Simulation summary

ordered Al0.4In0.6P0.6Sb0.4 (Cm)
functional: DFT (PBE)
electron band mass: 0.06 m0

GaAs (Cmc21)
functional: DFT-LDA
calculated VBM–CBM gap: 0.45 eV
observed: GaAs (phase not stated): band gap = 1.42 eV (approximate, undoped)

Cd3In (Immm), (010) surface, 11.1 Å film
functional: DFT (PBEsol)
work function: 3.85 eV

LuSc2N3 (Immm), (010) surface, 9.2 Å film
functional: LAK
remark: doubtful: it includes the strain energy of another functional's geometry
γ_surf: 1.26 J/m2

BaAg2HfO4 (C2/m)
functional: DFT (PBEsol)
smallest interatomic separation: 2.021 angstrom

TiReFeCo (P4mm)
functional: PET-OMat-S (machine-learned potential)
volume: 13.3 A^3/atom

PdNb2S6 (C2/m)
functional: PBE+D3(BJ)
volume: 18.4 A^3/atom

CsCl-type nickel monoaluminide, (110) surface, 6.1 Å film
functional: DFT (PBEsol)
electronic density of states near the Fermi level (within about 0.2 eV): 0.552 states/eV per atom

ordered W0.5Mo0.5SeTe, two-dimensional (2D) nanosheet
functional: DFT (PBEsol)
remark: doubtful
electron affinity χ: 4.21 eV

ordered Ge0.125Si0.875 (R3m), Ga-for-Si substitution (GaSi) (site 1 of 7), 1 in 28
functional: DFT (PBEsol)
energy of substitution: 0.44 eV

TiTaO4 (Pmn21)
functional: DFT (PBEsol)
electronic density of states near the Fermi level (within about 0.4 eV): 0.453 states/eV per atom
spin polarization near the Fermi level: 24.59 %
largest atomic spin magnetic moment: 0.291 μB

ZrTiO4 (Pmn21), (100) surface, 3.9 Å film
functional: HSE06 hybrid DFT
calculated VBM–CBM gap: 5.94 eV
observed: bulk ZrTiO4 (alloy, Pbcn): band gap = 3.65 eV (diffuse reflectance at room temperature)

V2MnCo (P4/mmm), (110) surface, 4.0 Å film
functional: r2SCAN meta-GGA
remark: doubtful
work function: 4.44 eV

Zr2N2S (P63/mmc), (11-20) surface, 7.1 Å film
functional: HSE06@PBE
calculated direct gap Eg,dir: 2.688 eV

HgS, (110) film, about 10 Å thick, with Te for the outermost S
functional: DFT (PBEsol)
average distance from each atom to its closest neighbor: 2.549 angstrom
vertical distance between the top and bottom atoms: 9.461 angstrom
dNN between a substituted site and the rest of the film: 2.737 angstrom

Mg5Ge (R32)
functional: DFT (PBEsol)
remark: doubtful: it includes the strain energy of another functional's geometry
enthalpy of formation: -0.01 eV per atom

Hf2GaSi (Pmn21), (100) surface, 7.4 Å film
functional: r2SCAN meta-GGA
electronic density of states near the Fermi level (within about 0.2 eV): 0.537 states/eV per atom

HfZrO4 (P-4m2), Sb substituting for Zr, 1 in 4
functional: r2SCAN meta-GGA
net μ_spin per cell: 1 μB
largest atomic spin magnetic moment: 0.259 μB

Fe2Mn (I4/mmm), (001) surface, 5.3 Å film
functional: r2SCAN meta-GGA
remark: doubtful: it includes the strain energy of another functional's geometry
γ_surf: 1.97 J/m2

alpha-MgH2 (P42/mnm)
functional: HSE06@PBE
calculated VBM–CBM gap: 4.77 eV

C3Si5 (R3m)
functional: DFT (PBE)
electronic density of states near the Fermi level (within about 0.2 eV): 0.188 states/eV per atom

MoSSe (P-6m2), Sb-for-Se substitution (SbSe), under +2% of biaxial strain in the (0001) plane, 1 in 8
functional: HSE06 hybrid DFT
remark: doubtful
net μ_spin per cell: 0.000 μB
largest atomic spin magnetic moment: 0.001 μB

Cd2Sn3O8 (C2/m), neutral Cd antisite on the Sn site (CdSn) (site 2 of 2), 26-atom cell
functional: DFT-LDA
net μ_spin per cell: 2 μB
largest atomic spin magnetic moment: 0.302 μB

Sn3GeSi2N8 (Pm), Sb substituting for Si (site 1 of 2), 1 in 4
functional: DFT-LDA
a-axis length: 8.109 angstrom
lattice constant b: 3.241 angstrom
length of lattice vector c: 8.362 angstrom
average distance from the impurity site to the 4 nearest atoms: 2.012 angstrom
lattice volume change on a per-atom basis: 4.054 %

GaAl2N3 (Imm2), (010) surface, 9.4 Å film
functional: HSE06@PBE
electron affinity χ: 3.07 eV

europium monoxide (EuO), (110)-oriented film, about 9 Å thick, with Gd for the outermost Eu
functional: DFT (PBEsol)
remark: doubtful
electronic density of states near the Fermi level (within about 0.2 eV): 1.541 states/eV per atom
spin polarization near the Fermi level: -0.39 %

ScInN2 (P4/mmm)
functional: r2SCAN meta-GGA
volume: 12.0 A^3/atom

WC-type niobium nitride, (11-20) surface, 7.3 Å film
functional: DFT (PBEsol)
γ_surf: 3.21 J/m2

Pd2LiBi (Fm-3m), (110) surface, 9.1 Å film
functional: DFT (PBE)
remark: doubtful: it includes the strain energy of another functional's geometry
γ_surf: 0.60 J/m2

ordered Hf0.5Ti0.5O2 (I41md), (110) surface, 4.7 Å film
functional: PBEsol+U
valence band maximum below the vacuum level: 7.84 eV

VNbC2 (P-6m2), (11-20) surface, 7.6 Å film
functional: r2SCAN meta-GGA
electronic density of states near the Fermi level (within about 0.2 eV): 0.677 states/eV per atom

BiSb3Se3Te3 (Cm), two-dimensional (2D) nanosheet, 1 layer
functional: PBE+D3(BJ)
average distance from each atom to its closest neighbor: 2.868 angstrom
vertical distance between the top and bottom atoms: 7.421 angstrom
a-axis length: 4.151 angstrom
lattice constant b: 7.186 angstrom